Zn2GeSiN4 (Pc), +2.25% biaxial strain in the (001) plane, other dimensions held
functional: SevenNet-0 (machine-learned potential)
energy relative to the unstrained cell: 13.85 meV/atom
mean in-plane stress, positive in tension: 8.457 GPa

ordered SnSe<sub>0.5</sub>Te<sub>0.5</sub> (P4/mmm)
functional: DFT-r2SCAN
lattice constant a: 4.390 Å
lattice constant c: 6.210 Å
density: 6.159 g/cm³
mean distance to the nearest neighbour: 3.104 Å

CsCl-type CoGa, -2.4% [110] uniaxial strain
functional: DFT-PBE
remark: without LO-TO splitting
top optical phonon: 237 cm⁻¹

wurtzite AlAs
functional: HSE06@PBE
calculated band gap: 2.35 eV
experiment: AlAs (zincblende, F-43m): band gap = 2.15 eV (298 K)

MgGeO<sub>2</sub> (P4mm)
functional: PBE0@PBE
calculated smallest direct gap: 3.580 eV

ordered Ni<sub>2</sub>Ge<sub>0.75</sub>Si<sub>0.25</sub> (Imm2), at 3 gigapascals
functional: DFT-PBEsol
longest distance from Ni to its first shell of neighbours: 2.637 Å
change in volume: -1.407 %

ordered Ti<sub>0.5</sub>Hf<sub>0.5</sub>SnO<sub>4</sub> (P-1)
functional: DFT-PBEsol
transverse speed of sound in a polycrystal: 3.720 km/s
elastic Debye temperature: 543.5 K

Fe4Ni (Fmmm)
functional: EAM (force field)
bulk modulus: 181 GPa
experiment: Fe0.8Ni0.2 (alloy, ε (hcp), P63/mmc): bulk modulus = 171.8 GPa (high-pressure phase, extrapolated to zero pressure, diamond-anvil XRD)

Sr<sub>2</sub>AgAuAs<sub>2</sub> (strontium silver gold arsenide) (P-6m2)
functional: PET-OMat-S (machine-learned potential)
remark: without LO-TO splitting
top optical phonon: 170 cm⁻¹

PbSiCSn (P3m1), at 8 GPa
functional: rev-vdW-DF2
lattice constant a: 3.200 Å
lattice constant c: 25.02 Å
density: 8.216 g/cm³
mean distance to the nearest neighbour: 2.370 Å
shortest distance from C to its first shell of neighbours: 1.915 Å
longest distance from C to its first shell of neighbours: 2.166 Å

rocksalt RbCl (Fm-3m), at 3 gigapascals
functional: DFT-r2SCAN
lattice constant a: 6.335 Å
density: 3.159 g/cm³
mean distance to the nearest neighbour: 3.167 Å
shortest distance from Cl to its first shell of neighbours: 3.167 Å
longest distance from Cl to its first shell of neighbours: 3.167 Å
change in volume: -12.02 %
experiment: RbCl (Fm-3m) at ambient pressure: a = 6.581 Å (diffraction); RbCl (NaCl type, Fm-3m) at ambient pressure: density = 2.76 g/cm³

CdSnO2 (Imma)
functional: DFT (LDA)
calculated smallest direct gap: 1.023 eV

AuCsBr2Cl (Cm, #8), (100) plane strained biaxially by +1%
functional: DFT-PBEsol
remark: doubtful
mean electron mass: 0.16 electron masses

ordered Ta<sub>0.5</sub>Nb<sub>0.5</sub>WSi<sub>4</sub> (Cmm2), ordered Cmm2 structure with 25% unlike-atom pairs
functional: PET-OMAD-S (machine-learned potential)
volume: 13.9 Å³ per atom

ordered Ta<sub>0.5</sub>Nb<sub>0.5</sub>W (F-43m)
functional: DFT-r2SCAN
remark: without LO-TO splitting
top optical phonon: 236 cm⁻¹

Pt3PdGeSi3 (Pm), -3.6% uniaxial strain along [010]
functional: DFT-PBEsol
longest distance from Pt to its first shell of neighbours: 3.014 Å
mean transverse strain: 1.368 %